Computed values

crystal, space group, observed, method, volume [Å³/atom]
monoclinic Ag5Te2S, "C2/c, No. 15", -, r2SCAN, 25.4
Li5CuO4, C2/m, -, r2SCAN, 9.3
trigonal GaAl2BP4, "P3m1, No. 156", -, r2SCAN, 18.2
Pb2CdS3, Immm, -, SevenNet-l3i5 (machine-learned potential), 24.9
Cd4FeOTe3Se, P1, -, r2SCAN, 27.9
rhombohedral In3S, "R-3m, No. 166", -, PET-OMat-S (machine-learned potential), 26.2
monoclinic RuAsSe, "P2_1/c, No. 14", -, PET-OMat-S (machine-learned potential), 18.0
rhombohedral SrHfP2, "R3m, No. 160", -, PBEsol, 22.1
rhombohedral Ba3Sc4O9, "R-3m, No. 166", -, r2SCAN, 14.5
YTaN2O, Pmc21, -, SevenNet-l3i5 (machine-learned potential), 13.4
orthorhombic K3NbO2S2, "Fmm2, No. 42", -, PBEsol, 26.5
Bi2TeSe2, Cm, Bi2TeSe2 (R-3m): volume 29.43 Å³/atom (diffraction), r²SCAN+D3(BJ), 31.4